r2SCAN+rVV10 gives In1 Se2 (C2/m, #12) a theoretical band gap of 0.49 eV. HSE gives Ca3 O7 Sn2 (Cmc21, #36) (temperature: 300) a largest principal value of the lattice thermal conductivity tensor at 300 K (HSE06, phonon BTE) of 5.22 W/(m K), an average isotopically pure lattice thermal conductivity at 300 K (BTE, HSE06) of 4.81 W/(m K), a relative weight of the four-phonon channel in the scattering of phonons that carry heat, from HSE06-based Boltzmann transport at 300 K of 8.7 %, a thermal-conductivity-weighted median phonon mean free path at 300 K from HSE06 BTE calculations of 42.7 nm, a HSE06 lattice thermal conductivity in the a direction at 300 K from the phonon BTE of 4.16 W/(m K) and a HSE06 phonon thermal conductivity in the b direction at 300 K from Boltzmann transport theory of 4.97 W/(m K). r²SCAN predicts that the (001) surface of Ca3Zn (Cmcm) has an E_vac − E_F of 2.69 eV. r²SCAN predicts that the (001) surface of CaAl2S4 (Fddd) (remark: may be polar) has an E_surf of 1.36 J m⁻². r2SCAN+rVV10 gives Cu2 Ge1 Se4 (I-42m, #121) a formation energy per atom of -0.21 eV atom⁻¹. r²SCAN predicts that the (131) surface plane of B3 Nb1 V1 (Cmcm, #63) has an E_vac − E_F of 4.54 eV. r2SCAN+U gives Cr1 Er1 O6 Te1 (P-31c, #163) (remark: 4f levels left out) a theoretical direct band gap of 3.36 eV and a theoretical energy gap including spin-orbit interaction of 3.18 eV. r2SCAN+rVV10 gives Ga1 Hg1 Sb1 Te1 (Pmn21, #31) a shear modulus G of 21 GPa and a Young's modulus of 54 GPa. r2SCAN, from the optical spectrum gives Fe1 P1 Ta1 (Pnma, #62) a plasma frequency of the conduction electrons of 1.88 eV. G₀W₀@HSE06 with spin-orbit coupling gives Ca3 Mg4 Sn4 (Immm, #71) an E_inv (G0W0, negative for inverted bands) of -0.35 eV and a classification margin from one-shot GW of 0.35 eV. r2SCAN+rVV10 gives Ag2 Ba1 S4 Si1 (I-42m, #121) a magnetization M of 0.00 Bohr magnetons per atom. r²SCAN gives the (0001) surface plane of I1 O12 Tl6 (R-3, #148) an E_surf of 0.49 J m⁻². As measured, ZnSnSb2 (I-42d) has a thermal conductivity of 4.1 W/(m K) (polycrystal, 85% dense, 295 K, less the electrons' part, laser flash). r²SCAN gives chalcopyrite-type zinc tin antimonide (temperature: 300) a lattice thermal conductivity along [001] at 300 K obtained by solving the BTE with r2SCAN force constants of 12.19 W/(m K). r2SCAN+rVV10 predicts that As1 Ge3 P2 (C2/m, #12) has a magnetization M of 0.00 Bohr magnetons per atom. r²SCAN gives Co3 Sn2 Ti2 (P-4m2, #115) a formation energy per atom of -0.34 eV atom⁻¹. r2SCAN+U gives GdYV2O8 (I-4m2) a compression modulus of 137 GPa.